First-principles data

1. Fe<sub>2</sub>B (diiron boride) (I4/mcm), neutral V<sub>Fe</sub>, 24-atom cell, Fe-rich: MACE-MPA-0 (machine-learned potential) defect formation enthalpy ΔH<sub>f</sub> 1.98 eV
2. B20 CoSi (P213), (001) surface, 4.4 Å film: DFT-PBEsol ⟨d<sub>NN</sub>⟩ 2.264 Å, separation of the film's two opposite outermost atomic planes 2.818 Å, shortest interatomic distance 2.251 Å
3. CoB (cobalt monoboride) (Pnma), (100) slab, 10.3 Å film: DFT-PBE (remark: doubtful) near-Fermi-level density of states (DOS, window half-width ≈ 0.2 eV) 0.607 states/eV per atom
4. Cu2O (Pn-3m), (111) surface, 4.9 Å film: PBEsol+U ionization potential 5.69 eV; vs measured: ionisation energy = 5.54 eV (cuprite, simple cubic, (111) face, 300 K, photoemission with 6 eV laser light)
5. TiSi<sub>2</sub>O<sub>6</sub> (C2): DFT-r2SCAN lattice parameter along the a axis 9.309 Å, unit-cell parameter b 4.909 Å, cell parameter along the c axis 5.630 Å, ρ 2.583 g/cm^3, ⟨d<sub>NN</sub>⟩ 1.639 Å, cell angle beta (conventional cell) 91.03 deg
6. ScAlN2 (R3m): DFT-r2SCAN volume 12.5 Å³/atom
7. ordered W<sub>0.5</sub>Mo<sub>0.5</sub>Se<sub>2</sub> (C2/m): PBE0@PBE theoretical bandgap energy 1.89 eV; vs measured: W0.5Mo0.5Se2 (monolayer, P63/mmc): optical gap = 1.57 eV (monolayer, 300 K, photoluminescence)
8. InGa2As3 (Imm2), (100) surface, 8.1 Å film: revPBE+D3(BJ) electron affinity 3.74 eV
9. HfSnSi<sub>2</sub>O<sub>8</sub> (P1): DFT-HSE06 (remark: doubtful: it includes the strain energy of another functional's geometry) alloy formation enthalpy from the C2 parent compounds HfSi<sub>3</sub>O<sub>8</sub> and HfSn<sub>3</sub>O<sub>8</sub> 7.092 meV atom⁻¹
10. SnPbO<sub>2</sub>, two-dimensional structure: DFT-PBEsol ⟨d<sub>NN</sub>⟩ 2.236 Å, thickness between the outermost atoms 2.525 Å, lattice parameter along the a axis 5.458 Å, unit-cell parameter b 5.475 Å, average distance between Pb and its 4 nearest neighbours 2.335 Å, average distance between Sn and its 4 nearest neighbours 2.203 Å
11. epsilon-tantalum mononitride (10-10) (P-62m), 16.5 Å film: DFT-PBE work function φ 4.00 eV; vs measured: TaN (phase not stated): work function = 4.3 eV (film, approximate, gate metal)
12. InGa<sub>2</sub>Al<sub>3</sub>P<sub>6</sub> (P31m), neutral V<sub>Al</sub>, 36-atom cell: WC total magnetization of the cell 1.074 μ_B, max. atomic spin moment m<sub>s</sub> 0.128 μ_B
13. rutile GeO2 (P42/mnm): DFT-PBEsol lattice parameter along the a axis 4.430 Å, cell parameter along the c axis 2.886 Å, ρ 6.135 g/cm^3, ⟨d<sub>NN</sub>⟩ 1.885 Å, shortest interatomic distance 1.885 Å; vs measured: a = 4.396 Å (298 K, X-ray powder diffraction), density = 6.239 g/cm³ (α, tetragonal, 293 K)
14. rock salt magnesium sulphide (Fm-3m), P<sub>S</sub>, 1 in 27: DFT-PBE total magnetization of the cell 1 μ_B, max. atomic spin moment m<sub>s</sub> 0.328 μ_B
15. Li<sub>2</sub>PtH<sub>4</sub> (I4/mmm): DFT-PBE (remark: doubtful) directional harmonic mean hole mass ⟨1/m<sub>h</sub>*⟩⁻¹ 1.264 m₀
16. ordered HgS<sub>0.5</sub>Se<sub>0.5</sub> (11-20) (P3m1), 8.5 Å film: PBE+D3 theoretical minimum direct band gap 0.953 eV
17. ZnGeHf<sub>2</sub>O<sub>6</sub> (R3): MACE-MPA-0 (machine-learned potential) formation energy from the elements -2.64 eV atom⁻¹
18. RhCuAl<sub>2</sub> (110) (P4/mmm), 6.3 Å film: DFT-PBE work function φ 4.67 eV
19. ordered In<sub>0.5</sub>Ga<sub>0.5</sub>Se (P6<sub>3</sub>mc): r²SCAN+D3(BJ) (remark: doubtful: it includes the strain energy of another functional's geometry) formation energy from the elements -0.65 eV atom⁻¹
20. GeAsSe, neutral V<sub>As</sub> in a sheet, 24-atom cell: DFT-r2SCAN (remark: doubtful) work function φ 4.74 eV
21. SiGe3 (P3m1), (11-20) surface, 8.0 Å film, hydrogen-capped: PET-OMat-S (machine-learned potential) surface energy referenced to the bulk and molecular H<sub>2</sub> 0.205 J/m²
22. Ti<sub>2</sub>SiTe<sub>6</sub> (010) (C2/m), 5.4 Å film: PET-OMat-S (machine-learned potential) E<sub>surf</sub> 0.42 J/m²
23. zinc blende ZnS (110), 7.7 Å film: LAK (remark: doubtful: it includes the strain energy of another functional's geometry) E<sub>surf</sub> 0.58 J/m²
24. OsRhAl<sub>2</sub> (110) (Fm-3m), 8.4 Å film: PET-OMat-S (machine-learned potential) E<sub>surf</sub> 2.18 J/m²